Y3FeC (Cmcm) by PBE => atomic volume 21.3 Å³/atom
MgMn3As2 (P-4m2) by r²SCAN => total magnetic moment per atom 0.00 Bohr magnetons per atom
Zr₃NiO (Cmcm, orthorhombic) by r²SCAN => atomic volume 16.0 Å³/atom
TiVC2 (R-3m) by r²SCAN => shear elastic modulus 217 GPa, Young modulus 522 GPa
pyrochlore Lu2Ge2O7 (Fd-3m) by r²SCAN => atomic volume 10.7 Å³/atom; vs expt.: Lu2Ge2O7 (P41212): volume 12.43 Å³/atom (diffraction)
Rb₄Cu₄Br₈Cl₃ (Cmmm, orthorhombic) by r²SCAN+rVV10 => density ρ 4.41 g/cm³, E_hull (compound itself excluded from the hull) 13 meV per atom, cohesive energy 3.06 eV per atom, total DOS at the Fermi energy 0.21 per eV per atom
NdRu2P2 (I4/mmm) by r²SCAN => total DOS at the Fermi energy 0.381 per eV per atom
MnAl2O4 spinel (Fd-3m), start: r²SCAN by spin-polarised G₀W₀@r²SCAN => energy of the lowest unoccupied d state above the CBM (G0W0 from r2SCAN) 1.63 eV
Tl3PS4 (R3m) by r²SCAN => first-step gravimetric O₂ capacity 6.2 %
Sr₄N₂Se (Cmcm, orthorhombic) by r²SCAN => density ρ 4.50 g/cm³, E_hull (compound itself excluded from the hull) 29 meV per atom, cohesive energy 3.89 eV per atom
Fr₂AgTaS₄ (C2, monoclinic) by r²SCAN+rVV10 => atomic volume 32.8 Å³/atom
CaAl₂ThO₆ (R32, rhombohedral) by HSE06 => calculated minimum vertical gap between the valence and conduction bands 6.76 eV, density ρ 6.75 g/cm³
HfWN₃ (Cmcm, orthorhombic) by r²SCAN => ΔHf -1.10 eV per atom
Fe₄O₄(P₂O₇) (C2, monoclinic) by PBE => atomic volume 17.3 Å³/atom
PrMgZn₂ (Fm3̄m, cubic) by PBE (remark: 4f moments left out) => total magnetic moment per atom 0.00 Bohr magnetons per atom
KCrH₃ (P6₃/mmc, hexagonal) by r²SCAN => ΔHf -0.15 eV per atom
K2LiAlF6 (P-3m1) by r²SCAN0 => total magnetic moment per atom 0.00 Bohr magnetons per atom
zinc-blende InSb (F4̄3m, cubic) by HSE06, on r²SCAN+rVV10's cells => HSE06 bandgap pressure coefficient dE_g/dP 146.3 meV per GPa
U₃BC₃ (Cmcm, orthorhombic) by r²SCAN => maximum on-site magnetic moment 1.39 μB, magnetization 0.00 T, unsigned degree of spin polarisation at EF 0.0 %
Rb₂Fe₃U₂O₁₀ (P1, triclinic) by PBEsol => ΔHf -2.09 eV per atom
La₂MnCo₆ (I4₁/amd, tetragonal) by PBE => density ρ 8.27 g/cm³, E_hull (compound itself excluded from the hull) 106 meV per atom, cohesive energy 4.67 eV per atom, total DOS at the Fermi energy 1.18 per eV per atom
Li₇CuGa₂ (Imma, orthorhombic) by PBE => atomic volume 15.8 Å³/atom
NiPdSi2 (P4/nmm), no spin by r²SCAN => ΔHf -0.40 eV per atom
Yb₂SnF₆ (R3̄m, rhombohedral) by HSE06 => calculated band gap 0.00 eV